Computed values

Q: What does HSE06+D3(BJ) give for TaReS2Se2 (#156)?
A: The cell volume per atom is 18 Å3/atom.

Task: estimate the HSE06 result for GaAuBi2 (R3m).
Answer: cell volume per atom 32 Å3/atom

Q: What does SevenNet-0+D3(BJ) (machine-learned potential) give for potassium hexafluoroaurate (KAuF6) (#148)?
A: The cell volume per atom is 16 Å3/atom.
Measurements on KAuF6 (R-3m) find a volume of 14.83 Å³/atom (diffraction).

Task: estimate the r²SCAN result for AgIrS2 (#166).
Answer: cell volume per atom 20 Å3/atom

Task: estimate the PBEsol result for ThSi2-type yttrium disilicide (#141) (+1.5% biaxial strain in the (001) plane).
Answer: cell volume per atom 19 Å3/atom
When unstrained YSi2 (P6/mmm) is measured, the volume is 17.53 Å³/atom (diffraction).

Task: estimate the r²SCAN result for zirconium(IV) nitride (Zr3N4) (#62).
Answer: cell volume per atom 12 Å3/atom
When Zr3N4 (I-43d) is measured, the volume is 10.94 Å³/atom (diffraction).

Q: What does r²SCAN give for In2Ga2BN5 (#119)?
A: The cell volume per atom is 12 Å3/atom.

Task: estimate the vdW-DF3-opt2 result for Al3SeS (P2/m).
Answer: cell volume per atom 20 Å3/atom